Simulation summary

formula  symmetry  functional  remark  net magnetization [μ_B/atom]  measured
triclinic Bi<sub>16</sub>Ge<sub>16</sub>RuTe<sub>47</sub>  P1  r²SCAN+rVV10  the magnetic order is undecided  0.01  -
tetragonal ZnSnAs<sub>2</sub>  P-4m2  r²SCAN+rVV10  -  0.00  -
trigonal Hf<sub>2</sub>NbC<sub>3</sub>  P-3m1  r²SCAN  -  0.00  -
rhombohedral MoF<sub>3</sub>  R-3c  r²SCAN+rVV10  -  0.00  -
orthorhombic Lu<sub>2</sub>Cu<sub>2</sub>Ga<sub>3</sub>  Cmmm  r²SCAN  -  0.00  -
L12 Ni<sub>3</sub>Sn  Pm-3m  r²SCAN  -  0.00  -
hexagonal Ir<sub>2</sub>Si<sub>3</sub>  P6<sub>3</sub>/mmc  r²SCAN  -  0.00  -
orthorhombic GaAlO<sub>3</sub>  Pna2<sub>1</sub>  HSE06  -  0.00  -
Ni2In-type MnPtGa  -  r²SCAN  -  1.36  net moment 1.1 μB/atom (saturated by a field of about 0.5 T along c, from 2 to 50 K, by magnetometry, on a single crystal)
CdTe2  Pa-3  r²SCAN+rVV10  -  0.00  -
orthorhombic CaCu<sub>2</sub>O<sub>3</sub>  Pmmn  r²SCAN  -  0.00  -
stannite Cu<sub>2</sub>HgSnS<sub>4</sub>  -  r²SCANh  -  0.00  -
rhombohedral Ca<sub>3</sub>WO<sub>6</sub>  R-3  r²SCAN+U  -  0.00  -
orthorhombic Ba<sub>4</sub>InO  Cmcm  rev-vdW-DF2  the magnetic order is undecided  0.17  -
tetragonal LiGaPo<sub>2</sub>  I-42d  r²SCAN  -  0.00  -
cubic Ba<sub>3</sub>Ta<sub>4</sub>O<sub>12</sub>  Im-3m  r²SCAN+rVV10  -  0.00  -